Computed values

| crystal | symmetry | theory | result | experimental value |
|---|---|---|---|---|
| Li2O | Fm-3m | PBE | Voigt–Reuss–Hill shear modulus 68.59 GPa; Hill-averaged Young's modulus 160.7 GPa; elastic constant C11 203.9 GPa; elastic constant C12 20.18 GPa; elastic constant C44 56.33 GPa; ν_H 0.171 | Young's modulus 140 GPa (ceramic), C11 202 GPa (300 K, inelastic neutron scattering), C12 25 GPa, C44 59 GPa (300 K, inelastic neutron scattering) |
| CRh3Y | Pm-3m | PBEsol | Voigt–Reuss–Hill shear modulus 88.37 GPa; Hill-averaged Young's modulus 234.0 GPa; elastic constant C11 349.0 GPa; elastic constant C12 158.0 GPa; elastic constant C44 83.91 GPa; ν_H 0.324 | - |
| rock salt OSr | Fm-3m | rigid-ion Morse (force field) | Voigt–Reuss–Hill shear modulus 41.56 GPa; Hill-averaged Young's modulus 105.5 GPa; elastic constant C11 171.5 GPa; elastic constant C12 28.42 GPa; elastic constant C44 28.41 GPa; ν_H 0.269 | shear modulus 58.1 GPa (298 K), Young's modulus 143 GPa (cubic, polycrystal, 293 K), C11 175.47 GPa (rock salt, 298 K), C12 43.5 GPa (rock salt, single crystal), C44 59 GPa (cubic, single crystal, 300 K), Poisson's ratio 0.21 |
| BaS3 | P-421m | PET-OMAD-S (machine-learned potential) | Voigt–Reuss–Hill shear modulus 23.77 GPa; Hill-averaged Young's modulus 59.55 GPa; elastic constant C11 63.48 GPa; elastic constant C12 38.24 GPa; elastic constant C13 23.21 GPa; elastic constant C33 65.77 GPa | - |
| cubic BaCl2 | - | LDA | Voigt–Reuss–Hill shear modulus 13.91 GPa; Hill-averaged Young's modulus 37.30 GPa; elastic constant C11 62.33 GPa; elastic constant C12 27.29 GPa; elastic constant C44 11.92 GPa; frequency of the highest optical mode at Γ in the computed cell 197.6 1/cm | - |
| BaSr3S4 | Pm-3m | PET-OMAD-S (machine-learned potential) | Voigt–Reuss–Hill shear modulus 29.65 GPa; Hill-averaged Young's modulus 74.09 GPa; frequency of the highest optical mode at Γ in the computed cell 228.2 1/cm; ΔE_mix vs. Fm-3m BaS and Fm-3m SrS 28.17 meV atom⁻¹; ν_H 0.250; v_L (polycrystal) 4.772 km/s | - |
| CdHgTe2 | P3m1 | PBEsol | Voigt–Reuss–Hill shear modulus 13.39 GPa; Hill-averaged Young's modulus 36.26 GPa; elastic constant C11 60.38 GPa; elastic constant C12 35.29 GPa; elastic constant C13 27.56 GPa; elastic constant C33 70.92 GPa | - |
| Al2Ta3Ti3 | R32 | PET-OMat-S (machine-learned potential) | Voigt–Reuss–Hill shear modulus 44.75 GPa; Hill-averaged Young's modulus 121.2 GPa; elastic constant C11 198.0 GPa; elastic constant C12 104.7 GPa; elastic constant C13 117.0 GPa; elastic constant C33 174.7 GPa | - |
| Br2KRb | P4/mmm | PET-OMAD-S (machine-learned potential) | Voigt–Reuss–Hill shear modulus 7.32 GPa; Hill-averaged Young's modulus 18.77 GPa; frequency of the highest optical mode at Γ in the computed cell 101.5 1/cm; ΔE_mix vs. Fm-3m KBr and Fm-3m RbBr 7.094 meV atom⁻¹; ν_H 0.282; v_L (polycrystal) 2.779 km/s | - |
| B8Hf3Ta | P6/mmm | PET-OMAD-S (machine-learned potential) | Voigt–Reuss–Hill shear modulus 205.7 GPa; Hill-averaged Young's modulus 475.8 GPa; elastic constant C11 541.2 GPa; elastic constant C12 49.64 GPa; elastic constant C13 140.4 GPa; elastic constant C33 347.5 GPa | - |
| As3Ba2Mg4Sb | Cm | PBEsol | Voigt–Reuss–Hill shear modulus 31.91 GPa; Hill-averaged Young's modulus 77.77 GPa; frequency of the highest optical mode at Γ in the computed cell 288.8 1/cm; ΔE_mix vs. P-3m1 BaMg2Sb2 and P-3m1 BaMg2As2 13.46 meV atom⁻¹; ν_H 0.218; v_L (polycrystal) 4.536 km/s | - |
| GaN2Y | P-4m2 | PET-OMAD-S (machine-learned potential) | Voigt–Reuss–Hill shear modulus 30.09 GPa; Hill-averaged Young's modulus 84.06 GPa; elastic constant C11 240.5 GPa; elastic constant C12 70.75 GPa; elastic constant C13 106.5 GPa; elastic constant C33 177.7 GPa | - |